Calculations on In2Ga3P2As3 (Imm2) (-1% biaxial strain in the (001) plane) with r²SCAN yield a calculated smallest direct gap of 0.783 eV.
Calculations on HfSnS4 (P3m1) (+4.5% uniaxial strain along [1-100], other dimensions held) with SCAN0 yield a calculated smallest direct gap of 3.612 eV.
With optB86b-vdW, we obtain for RbLaSnBr6 (P312, no. 149) a calculated smallest direct gap of 3.073 eV.
With GGA-PBEsol, we obtain for BaAgSb (P6_3/mmc, no. 194) (remark: doubtful: the gap is so narrow that the bands may be crossed or inverted) a calculated smallest direct gap of 0.269 eV.
Calculations on Pb3SnS4 (C2/m, no. 12) (-0.75% biaxial strain in the (001) plane) with HSE (remark: doubtful) yield a calculated smallest direct gap of 0.546 eV.
Calculations on Rb4TeSe (P4/mmm) with GGA-PBEsol yield a calculated smallest direct gap of 1.821 eV.
Calculations on CdBeSe2 (Cm, no. 8) (on the lattice of MgBeSe2) with GLLB-SC yield a calculated smallest direct gap of 2.862 eV.
With r²SCAN, we obtain for ZnAlPSe (R3m) a calculated smallest direct gap of 2.657 eV.
Calculations on RaAuSeF (P4/nmm, no. 129) (-0.5% biaxial strain in the (110) plane) with HSE yield a calculated smallest direct gap of 1.074 eV, an E_strained − E_unstrained of 0.195 meV atom⁻¹ and a ⟨σ_∥⟩ (tension positive) of -0.264 GPa.
Calculations on RbCdSb (P6_3/mmc, no. 194) with GGA-PBEsol (remark: doubtful: the gap is so narrow that the bands may be crossed or inverted) yield a calculated smallest direct gap of 0.059 eV.
Calculations on Be2Zn2TeSe3 (Pm) (+1% biaxial strain in the (100) plane) with HSE yield a calculated smallest direct gap of 2.312 eV, an E_strained − E_unstrained of 1.790 meV atom⁻¹ and a ⟨σ_∥⟩ (tension positive) of 1.397 GPa.
With HISS+SOC, we obtain for Tl3SeCl (C2/m, no. 12) a calculated smallest direct gap of 1.388 eV.
Calculations on InGa5As6 (P31m, no. 157) with EV93 yield a calculated smallest direct gap of 0.699 eV.
With HSE, we obtain for Li4RaSb2 (R-3m) (+0.5% biaxial strain in the (0001) plane) a calculated smallest direct gap of 1.575 eV, an E_strained − E_unstrained of 0.321 meV atom⁻¹ and a ⟨σ_∥⟩ (tension positive) of 0.396 GPa.
With HSE, we obtain for ZnCd5S2Te4 (P3m1, no. 156) a calculated smallest direct gap of 1.055 eV.
When Cd0.5Zn0.5S0.5Se0.5 (wurtzite, P63mc) is measured, the band gap is 2.45 eV (film, 300 K, optical transmission). With HISS, we obtain for ZnCdSSe (Cm, no. 8) (+0.5% biaxial strain in the (001) plane) a calculated smallest direct gap of 2.555 eV.